Comparing methods with experiment: lattice constant a

KAu5 (P6/mmm)
- measured: 5.663 Å (diffraction)
- calculated, r2SCAN meta-GGA: 5.739 Å
- calculated, DFT-LDA: 5.599 Å
- calculated, DFT (PBEsol): 5.674 Å
- calculated, DFT (PBE): 5.814 Å

PrOCl (P4/nmm)
- measured: 4.051 Å (PbFCl type)
- measured: 4.053 Å
- measured: 4.04 Å (PbFCl type)
- calculated, DFT (PBEsol): 3.986 Å
- calculated, DFT-LDA: 3.917 Å

Tm2Ni12P7 (P-6)
- measured: 9.058 Å (single crystal, single-crystal X-ray diffraction)
- calculated, DFT (PBE): 9.006 Å

Rb2WBr6 (Fm-3m)
- measured: 10.5 Å (cubic)
- measured: 10.489 Å (diffraction)
- calculated, DFT (PBE): 10.73 Å
- calculated, r2SCAN meta-GGA: 10.51 Å
- calculated, DFT (PBEsol): 10.34 Å

Ni2TlSe2 (I4/mmm)
- measured: 3.87 Å (ThCr2Si2-type tetragonal, 300 K, powder XRD)
- calculated, DFT (PBE): 3.91 Å
- calculated, DFT (PBEsol): 3.809 Å
- calculated, r2SCAN meta-GGA: 3.877 Å

normal spinel MnGa2O4
- measured: 8.435 Å (spinel, X-ray diffraction)
- calculated, PBE+U: 8.583 Å
- calculated, DFT (PBEsol): 8.434 Å
- calculated, DFT (PBE): 8.536 Å

KZn2BO3Br2 (R32)
- measured: 4.962 Å (293 K, X-ray diffraction)
- calculated, r2SCAN meta-GGA: 4.967 Å
- calculated, HSE06 hybrid DFT: 4.976 Å

PrBi2O4Cl (P4/mmm)
- measured: 3.918 Å (diffraction)
- calculated, DFT (PBEsol): 3.916 Å

GdZn5 (P6/mmm)
- measured: 5.383 Å (diffraction)
- calculated, DFT (PBEsol): 5.248 Å

Zn4ScGaO7 (P63/mmc)
- measured: 3.262 Å ((1,4)-type)
- calculated, DFT (PBEsol): 3.254 Å

ZrGeO4 (I41/a)
- measured: 4.87 Å (scheelite type)
- measured: 4.866 Å (X-ray diffraction)
- measured: 4.871 Å (scheelite)
- calculated, DFT (PBEsol): 4.869 Å
- calculated, DFT-LDA: 4.83 Å
- calculated, PBE0: 4.862 Å
- calculated, r2SCAN meta-GGA: 4.873 Å
- calculated, DFT (PBE): 4.913 Å

C6F15P (R-3)
- measured: 13.459 Å (100 K, diffraction)
- calculated, HSE06+D3: 13.46 Å

ADP (H6PNO4) (I-42d)
- measured: 7.51 Å (tetragonal KDP type, 298 K)
- measured: 7.5 Å (paraelectric, KH2PO4 type, 298 K)
- calculated, r2SCAN meta-GGA: 7.343 Å

CeIrSn (P-62m)
- measured: 7.438 Å
- calculated, DFT (PBEsol): 7.388 Å

D019 MoRh3 (P63/mmc)
- measured: 5.456 Å (ε, MgCd3 type)
- calculated, DFT (PBE): 5.498 Å
- calculated, DFT (PBEsol): 5.43 Å
- calculated, r2SCAN meta-GGA: 5.461 Å

C14 ZrAl2 (P63/mmc)
- measured: 5.284 Å (295 K, powder X-ray diffraction)
- measured: 5.282 Å (Zn2Mg type)
- measured: 5.275 Å (C14)
- measured: 5.271 Å (C14)
- calculated, revPBE+D3: 5.209 Å
- calculated, HSE06 hybrid DFT: 5.277 Å
- calculated, DFT-LDA: 5.214 Å
- calculated, r2SCAN meta-GGA: 5.278 Å
- calculated, PBE0: 5.273 Å